Calculated properties

Q: What does GGA-PBE give for an isolated sheet of PtSTe?
A: The computed VBM–CBM gap is 0.0 eV.

Q: What does GFN1-xTB (tight binding) give for trigonal GeSi₃C₃Sn (No. 156) ((0001) plane strained biaxially by +3%)?
A: The computed VBM–CBM gap is 0.3 eV.

Q: What does HSE give for In2Al3P2As3 (Imm2)?
A: The computed minimum vertical band gap is 2.113 eV.

Task: estimate the HSE06@PBE result for monoclinic Ge₅Si₉ (No. 5) ((001) plane strained biaxially by +0.8%).
Answer: computed VBM–CBM gap 1.0 eV

Task: estimate the MACE-MPA-0 (machine-learned potential) result for LaAl2BO6 (R32).
Answer: mean atomic volume 10 Å^3/atom

In the lab, GeO2 (rutile, P42/mnm) shows a band gap of 4.68 eV.
Task: estimate the HSE03 result for monoclinic germania (No. 12).
Answer: computed VBM–CBM gap 2.9 eV

Q: What does r²SCAN give for an isolated sheet of germanium diselenide (both in-plane lattice constants changed by +1.6%)?
A: The ionization potential is 6.1 eV.

Q: What does HSEsol give for tetragonal PbSiS₄ (No. 115)?
A: The computed VBM–CBM gap is 1.5 eV.

Task: estimate the PET-MAD-S 1.6 (machine-learned potential) result for orthorhombic ordered InP₀.₂₅Sb₀.₇₅ (No. 25).
Answer: Voigt–Reuss–Hill shear modulus 22.24 GPa and VRH Young's modulus 57.66 GPa

Task: estimate the GW (G₀W₀@PBE) result for antifluorite sodium selenide (No. 225) (uniaxial strain ε = -2% along [001]).
Answer: computed VBM–CBM gap 3.5 eV

Q: What does mBJ give for monoclinic Li₄GeCO₆ (No. 5) (P = 12 GPa)?
A: The computed minimum vertical band gap is 7.063 eV.

Task: estimate the PBE+D3(BJ) result for monoclinic ordered AlP₀.₆₂₅As₀.₃₇₅ (No. 6) (remark: doubtful).
Answer: CBM effective mass 0.32 m0

Q: What does GGA-PBE give for tetragonal Ba₂BiNbO₆ (No. 123)?
A: The N(E) within ~0.2 eV of E_F is 0.122 states/eV per atom.

Task: estimate the PET-OMat-S (machine-learned potential) result for orthorhombic LuCu₆Al₆ (No. 71) ((001) plane strained biaxially by -1.6%).
Answer: mean atomic volume 14 Å^3/atom

Task: estimate the LDA result for rhombohedral ordered In₀.₆Ga₀.₄Sb (No. 160) ((0001) plane strained biaxially by -0.75%).
Answer: E(ε) − E(0) 1.106 meV per atom and average in-plane stress (tensile positive) -0.785 GPa

Task: estimate the HSEsol result for CdZnO2 (P3m1) (+2.4% biaxial strain in the (0001) plane).
Answer: computed VBM–CBM gap 1.4 eV

Measurements on unstrained Cu2HgGeS4 (high-temperature orthorhombic, Pmn21) find a band gap of 1.6 eV.
Q: What does HSE03 give for stannite-type Cu₂HgGeS₄ (+2.25% biaxial (001) strain at constant perpendicular cell length)?
A: The computed VBM–CBM gap is 0.7 eV.

Q: What does PET-OMat-S (machine-learned potential) give for RuNbO4 (Cmmm)?
A: The softest optical mode frequency at q = 0 (negative if unstable) is -94.37 1/cm.

Task: estimate the GGA-PBEsol result for rhombohedral Bi (R-3m).
Answer: N(E) within ~0.2 eV of E_F 0.114 states/eV per atom and energy relative to the Cmce phase -37.64 meV per atom

Q: What does GGA-PBEsol give for monoclinic Mg₂HgZnTe₄ (No. 8)?
A: The mean Te-site bond distance (CN = 4) is 2.759 angstrom.

Task: estimate the PBE+D2 result for rhombohedral GaAlPSb (No. 160) (remark: doubtful).
Answer: CBM effective mass 0.30 m0

Task: estimate the HSE result for hexagonal ScTlS₂ (No. 194) ((101̄0) plane strained biaxially by -2%).
Answer: computed minimum vertical band gap 2.401 eV

When Cr2F5 (C2/c) is measured, the ordered moment is 3.59 μB (for Cr, 2 K, neutron powder diffraction).
Task: estimate the LDA result for monoclinic chromium(II,III) fluoride (No. 15).
Answer: largest on-site spin moment 3.552 μ_B

Q: What does CHGNet 0.3.0 (machine-learned potential) give for orthorhombic Ag₂Cu₃NiSn₂ (No. 38) ((001) plane strained biaxially by +2%)?
A: The E(ε) − E(0) is 2.252 meV per atom and the average in-plane stress (tensile positive) is 0.949 GPa.

In experiments on unstrained PbCO3 (Pnma), the band gap is 4.4 eV.
Q: What does GGA-PBE give for cerussite (PbCO3) (Pnma) (-1% biaxial strain in the (001) plane)?
A: The computed VBM–CBM gap is 3.3 eV.

Task: estimate the GGA-PBEsol result for gamma-MgH2 (Pbcn) (+2% biaxial strain in the (001) plane).
Answer: reciprocal of the direction-averaged inverse hole effective mass 0.934 m0, E(ε) − E(0) 2.118 meV per atom and average in-plane stress (tensile positive) 1.889 GPa

Task: estimate the GGA-PBEsol result for CrHf4NbN6 (P-3m1) (-1.2% uniaxial strain along [0001]) (remark: doubtful).
Answer: E(ε) − E(0) 1.457 meV per atom

Task: estimate the GGA-PBEsol result for monoclinic Ag₅PdSn₂ (No. 6).
Answer: mean Pd-site bond distance (CN = 12) 2.909 angstrom

Q: What does PBE+U give for trigonal copper indium oxide (No. 156)?
A: The N(E) within ~0.2 eV of E_F is 0.366 states/eV per atom and the average Fermi velocity is 1.967 10⁵ m/s.

Q: What does GGA-PBE give for tetragonal Al₃PAs₂ (No. 119) (-2.25% uniaxial deformation along [100], cell otherwise fixed)?
A: The softest optical mode frequency at q = 0 (negative if unstable) is 89.41 1/cm, the average high-frequency dielectric constant is 8.913 and the n_∞ (orientational average) is 2.986.

Q: What does LAK give for tetragonal Co₄Hf₄Si₇ (No. 139) (uniaxial strain ε = -1% along [001])?
A: The N(E) within ~0.4 eV of E_F is 0.363 states/eV per atom.

Task: estimate the PET-MAD-S 1.6 (machine-learned potential) result for orthorhombic Hf₂ZrTiN₄ (No. 25).
Answer: bulk elastic modulus 220 GPa